Computed values

Within TPSSh, ordered Mg$_{0.5}$Cd$_{0.25}$Zn$_{0.25}$Te [Cm] (uniaxial strain ε = -0.5% along [001]) is found to have a calculated smallest direct gap of 2.211 eV.
RhHf$_{2}$ [I4/mmm] was studied in HSE06, where its near-Fermi-level density of states (DOS, window half-width ≈ 0.2 eV) equals 0.460 states/eV per atom and its avg. Fermi velocity v$_{F}$ equals 5.950 10⁵ m/s.
Within BEEF-vdW, AgCo$_{3}$Ir [R3m] is found to have a near-Fermi-level density of states (DOS, window half-width ≈ 0.2 eV) of 1.131 states/eV per atom, a near-E$_{F}$ spin polarization of -52.13 % and a maximum atom-resolved spin moment of 1.842 μB.
Within LAK, CuBaPS$_{4}$ [I$\bar{4}$] (remark: doubtful: it includes the strain energy of another functional's geometry) is found to have a ΔE$_{f}$ of -1.03 eV/atom.
Within PET-OMat-S+D3(BJ) (machine-learned potential), S [P3$_{2}$21] (uniaxial strain ε = +1.5% along [0001]) is found to have a volume of 23.6 Å³ per atom. Experimentally, unstrained S (Fddd) has a volume of 25.76 Å³/atom (298 K, diffraction).
GaNiPtCu [P4/nmm] was studied in MACE-MPA-0 (machine-learned potential), where its Voigt–Reuss–Hill shear modulus equals 54.14 GPa, its aggregate Young's modulus Y (VRH) equals 146.9 GPa, its c$_{11}$ equals 234.4 GPa, its c$_{12}$ equals 135.1 GPa, its c$_{13}$ equals 156.9 GPa and its c$_{33}$ equals 183.1 GPa.
Ru$_{4}$YSi$_{6}$ [I$\bar{4}$2m] was studied in r2SCAN, where its volume equals 16.1 Å³ per atom.
SbIn$_{3}$Te$_{6}$ [P2$_{1}$/m] was studied in HSE06, where its calculated electronic band gap equals 0.90 eV.
ordered Hg$_{0.2}$Zn$_{0.4}$Cd$_{0.4}$S$_{0.2}$Te$_{0.8}$ [P1] (56% unlike-species pairs, P1 ordering) was studied in Stillinger-Weber (force field), where its speed of sound (shear waves, polycrystal) equals 1.883 km/s and its Debye temperature from elastic constants equals 203.1 K.
BiIn$_{2}$Cu [R3m] (P = 1.5 GPa) was studied in PBEsol, where its near-Fermi-level density of states (DOS, window half-width ≈ 0.2 eV) equals 0.429 states/eV per atom and its avg. Fermi velocity v$_{F}$ equals 9.335 10⁵ m/s.
ordered TiTa$_{0.5}$Nb$_{0.5}$O$_{4}$ [Pnc2] (P = 12 GPa) was studied in MACE-MPA-0 (machine-learned potential), where its volume equals 10.8 Å³ per atom.
Within PBEsol, Pt$_{9}$Co$_{2}$Mn [P4/mmm] is found to have a c$_{13}$ of 208.0 GPa, a c$_{33}$ of 360.9 GPa, a c$_{44}$ of 132.6 GPa, a maximum atom-resolved spin moment of 3.732 μB, a Poisson's ratio from the Hill-averaged bulk and shear moduli of 0.320 and a polycrystalline P-wave velocity of 4.616 km/s.
Within r2SCAN, AlCo$_{4}$Mn$_{2}$Ge [P4/mmm] (+3% strain along [001], no Poisson relaxation) is found to have a near-Fermi-level density of states (DOS, window half-width ≈ 0.2 eV) of 0.497 states/eV per atom, a near-E$_{F}$ spin polarization of 45.95 %, a maximum atom-resolved spin moment of 3.164 μB, a total energy per atom referenced to zero strain of 8.680 meV per atom and a uniaxial stress (+ tensile, − compressive) of 7.913 GPa.
InMnTiC [P6$_{3}$mc] was studied in HSE03, where its calculated electronic band gap equals 0.00 eV.
Within PBEsol, MnCs$_{3}$O$_{4}$ [I$\bar{4}$2m] is found to have a magnetic moment per atom of 0.25 μB/atom.
Within PET-OMat-S (machine-learned potential), Fe7Co2 [P-3m1] is found to have a volume of 11.5 Å³ per atom.
Pd$_{2}$Ag$_{2}$Ba$_{2}$Sb$_{3}$ [I$\bar{4}$m2] was studied in PET-OMat-S (machine-learned potential) (remark: without LO-TO splitting), where its highest Γ-point phonon frequency equals 181 1/cm.
Within BLYP, Ba6Re2N6O [R-3] (+1.6% biaxial strain in the (0001) plane) is found to have a near-Fermi-level density of states (DOS, window half-width ≈ 0.4 eV) of 0.563 states/eV per atom and a maximum atom-resolved spin moment of 0.000 μB.
Cr3Ir13 [Amm2] was studied in HSE06 (remark: doubtful), where its magnetic moment per atom equals 0.41 μB/atom.
Hf$_{4}$Cr$_{3}$ [I4/mmm] was studied in optPBE-vdW, where its magnetic moment per atom equals 0.37 μB/atom.
Within r2SCAN, PbO$_{2}$ [Pnma] (+3% strain along [010], no Poisson relaxation) (remark: doubtful) is found to have a total energy per atom referenced to zero strain of 6.173 meV per atom.
Within PBEsol, CuRh$_{5}$ [P$\bar{3}$m1] is found to have a near-Fermi-level density of states (DOS, window half-width ≈ 0.2 eV) of 1.178 states/eV per atom.
HfSn$_{2}$F$_{8}$ [C2/m] (under biaxial strain of -1.5% in the (001) plane) was studied in GW (G0W0 from HSE06), where its calculated electronic band gap equals 6.80 eV.
Within HSE06, PtMoSe$_{2}$Te$_{2}$ [Cm] is found to have a calculated electronic band gap of 0.00 eV.
Within r2SCAN, Pb3SnS4 [Cmmm] (at 1.5 GPa) is found to have a volume of 25.5 Å³ per atom.
Sc$_{2}$SeO$_{5}$ [Aem2] was studied in rVV10, where its volume equals 12.7 Å³ per atom.
Within BLYP, IrSr$_{2}$O$_{4}$ [I4/mmm] is found to have a near-Fermi-level density of states (DOS, window half-width ≈ 0.2 eV) of 0.534 states/eV per atom.
Ir2Ga5 [C2/c] was studied in vdW-DF-cx, where its near-Fermi-level density of states (DOS, window half-width ≈ 0.4 eV) equals 0.186 states/eV per atom.
Within r2SCAN, NiPdCaSrAs$_{4}$ [P1] is found to have a near-Fermi-level density of states (DOS, window half-width ≈ 0.4 eV) of 0.366 states/eV per atom.
Within HSE06+D3, C$_{6}$H$_{16}$Ga$_{2}$Cl$_{4}$N$_{2}$ [P$\bar{1}$] is found to have a calculated electronic band gap of 6.23 eV.
Within r2SCAN, Be$_{2}$Sn$_{2}$PbTe$_{5}$ [I4mm] is found to have a mass per unit volume of 6.358 g/cm3, an average nearest-neighbor distance of 2.708 Å, a lattice parameter a of 4.436 Å, a lattice parameter c of 29.22 Å and a mean Be-site bond distance (CN = 6) of 2.924 Å.
Li$_{3}$Ag$_{5}$ [P4/mmm] was studied in r2SCAN, where its lattice parameter a equals 2.893 Å, its lattice parameter c equals 16.79 Å, its mass per unit volume equals 6.617 g/cm3, its average nearest-neighbor distance equals 2.831 Å, its shortest Ag–X distance (X in the first shell) equals 2.769 Å and its longest Ag–neighbour distance in the first coordination sphere equals 2.916 Å.